rVV10 predicts that As$_2$Mn$_2$Zn in P$\bar{3}$m1 has a formation energy of 0.09 eV/atom.
r²SCAN with independent particles and HSE06's gap, where absorption reaches 1 per μm gives AgAsSe2 in R-3m (on the r2SCAN structure) (remark: by direct transitions alone, 0.85 eV above the indirect gap) a calculated E$_g$,opt of 1.23 eV. In the lab, AgAsSe2 (rocksalt (B1), Fm-3m) shows a band gap of 0.9 eV.
r²SCANh predicts that 1T-NiTe$_2$ in P$\bar{3}$m1 has a formation energy of -0.25 eV/atom. Measurements on it find a formation enthalpy of -21 kcal/mol, or -0.304 eV/atom (298 K).
DFT (PBE) predicts that hexagonal Co<sub>3</sub>CeB<sub>2</sub> in P6/mmm, hexagonal has a local spin moment on Ce of 0.00 μB and a local spin moment on Co of 0.00 μB.
MS2 gives B$_3$NO$_{10}$Pb$_3$ in Pnma an a of 10.389 Å, a b-axis lattice constant of 8.008 Å and a c lattice constant of 11.091 Å. In the lab, B3NO10Pb3 (Pnma) shows a = 10.348, b = 7.891, c = 11.212 Å (293 K, diffraction, on the paper's own axes).
RPBE gives B1 FRb a bulk modulus B of 19 GPa. In experiments on it, the bulk modulus is 26.2 GPa (rocksalt, 293 K).
rVV10 gives YFe3 in R-3m a cell volume per atom of 15.1 Å³ per atom.
vdW-DF2 predicts that GdFeO3 in Pnma has an a of 6.187 Å, a b-axis lattice constant of 7.472 Å and a c lattice constant of 5.396 Å. Measurements on it find a = 5.609, b = 7.669, c = 5.349 Å (diffraction, on the paper's own axes).
G₀W₀@r²SCAN predicts that Cd$_2$Sb$_2$Sr in P$\bar{3}$m1 (structure from r2SCAN with the rVV10 vdW correction) has a calculated E$_g$ of 0.68 eV.
r²SCAN0 predicts that Pd2ZrIn in Fm-3m has a formation energy of -0.91 eV/atom.
HSE06+D3 gives T′-Nd₂CuO₄ an a of 3.919 Å and a c lattice constant of 12.067 Å. As measured, it has a = 3.945, c = 12.174 Å (T' (Nd2CuO4 type), polycrystal, oxygen content 3.95 by TGA, powder XRD).
DFT (PBE) predicts that rock-salt OSr has a transverse optical phonon frequency at the Γ point of 189 cm^-1. Experiment gives it a zone-centre TO phonon of 229 cm⁻¹.
r2SCAN meta-GGA gives CuAlTe2 in I-42d an a of 6.060 Å and a c lattice constant of 12.006 Å. In the lab, CuAlTe2 (I-42d) shows a = 5.976, c = 11.8 Å (chalcopyrite, 298 K).
r²SCAN+D4 gives BaO$_7$P$_2$Zn in P$\bar{1}$ a calculated E$_g$ of 5.32 eV.
DFT (PBE) predicts that Pd2Si in P-62m has a formation energy of -0.69 eV/atom. Experimentally, it has a formation enthalpy of -240.2 kJ/mol.
r²SCAN0 gives LiGaSe2 in Pna21 (on the r2SCAN structure) a calculated E$_g$ of 4.16 eV. Measurements on it find a band gap of 3.34 eV (single crystal, 298 K).
PET-OMat (a learned potential that was trained on PBE), at its own relaxed structure and not DFT's predicts that Cl$_4$Zr in P2/c has a cell volume per atom of 34.5 Å³ per atom. Measurements on it find a volume of 27.82 Å³/atom (diffraction).
HISS gives Zn3P2S8 in P-4n2 (on the r2SCAN structure) a calculated E$_g$ of 3.96 eV. In experiments on it, the band gap is 3.12 eV (optical).
HSEsol gives H$_3$NaO$_6$Se$_2$ in P2$_1$/c a calculated minimum vertical gap between the valence and conduction bands of 6.10 eV. Experiment gives H3NaO6Se2 (P21/c) an optical gap of 4.9 eV (single crystal, 298 K, approximate value, optical absorption edge).
PET-OMat, Reuss's bound at 300 K, on a structure that the potential relaxed and DFT didn't predicts that chalcopyrite CuGaSe$_2$ has a bulk modulus B of 57 GPa. Measurements on CuGaSe2 (I-42d) find a bulk modulus of 71 GPa (chalcopyrite).
r²SCANh predicts that Ba$_4$O$_{10}$Ru$_3$ in Cmce has a local spin moment on Ru of 1.22 μB. In the lab, it shows an ordered moment of 1 μB (for Ru, neutron powder diffraction).
RPBE predicts that YIG (Fe$_5$O$_{12}$Y$_3$) has a cell volume per atom of 12.3 Å³ per atom. Measurements on it find a volume of 11.84 Å³/atom (diffraction).
BLYP gives BaMnO$_3$ in P6$_3$mc a local spin moment on Mn of 2.25 μB. Experiment gives BaMnO3 (P63/mmc) an ordered moment of 1.31 μB (for Mn, 1.7 K, neutron powder diffraction).
DFT-LDA gives zircon-type O$_4$SiZr a formation energy of -3.52 eV/atom. In the lab, O4SiZr (I41/amd) shows a formation enthalpy of -2033.4 kJ/mol (zircon).
r²SCANh gives beta-AgI an a of 4.659 Å and a c lattice constant of 7.601 Å. In experiments on it, a = 4.596, c = 7.5 Å (iodargyrite, zincite type, 298 K, X-ray diffraction).
QSGW predicts that hexagonal GaS (structure from r2SCAN with the rVV10 vdW correction) has a calculated minimum vertical gap between the valence and conduction bands of 3.61 eV. In the lab, it shows a smallest direct gap of 3.05 eV (hexagonal).
r²SCAN+D3 predicts that Ba3MgTa2O9 in P-3m1 has a clamped-ion dielectric permittivity ε(∞) of 4.26.
MACE-MPA-0 (a learned potential that was trained on PBE), at its own relaxed structure and not DFT's gives Heusler Co2TiSn in Fm-3m a cell volume per atom of 13.9 Å³ per atom. Experimentally, it has a volume of 13.91 Å³/atom (diffraction).
DFT-LDA gives TbMnO3 in Pnma (remark: without LO-TO splitting) a top zone-centre optical mode of 617 cm^-1. In experiments on it, the highest zone-centre phonon is 612.2 cm⁻¹ (powder, polarized micro-Raman at room temperature).
r²SCAN+D3 predicts that C15 GdFe2 in Fd-3m has a formation energy of -0.01 eV/atom. Measurements on GdFe2 (Fd-3m) find a formation enthalpy of -35 kJ/mol (at 298 K, by solution calorimetry).
r²SCANh gives BiIO$_4$ in Pca2$_1$ (structure from r2SCAN with the rVV10 vdW correction) a calculated minimum vertical gap between the valence and conduction bands of 3.74 eV.
revTPSS predicts that crednerite (CuMnO$_2$) has an a of 5.519 Å, a b-axis lattice constant of 2.867 Å, a c lattice constant of 5.899 Å and a lattice angle β of 103.14 deg. Experimentally, CuMnO2 (C2/m) has a = 5.592, b = 2.883, c = 5.892 Å (on the paper's own axes).